First-principles data

formula, space group, system, theory, theoretical band-gap energy [eV], measured
antifluorite K₂Se, -, -, rev-vdW-DF2, 1.99, -
sursassite (Al₃H₃Mn₂O₁₄Si₃), -, -, HSEsol, 5.08, -
Li2SO4·H2O, P21, on the r2SCAN structure, CAM-B3LYP, 10.85, -
B₃Ca₅FO₉, "Cm, No. 8", on the r2SCAN structure, r²SCANh, 5.77, -
CdI2-type VCl2, P-3m1, -, DFT-LDA, 1.08, -
GdB6, Pm-3m, -, GGA-PBE, 0.00, -
perovskite F₃MgNa, "Pnma, No. 62", -, r²SCANh, 9.17, -
Br₅RbSn₂, "I4/mcm, No. 140", on the r2SCAN+rVV10 structure, CAM-B3LYP, 5.67, "optical gap = 3.2 eV (powder, optical spectroscopy)"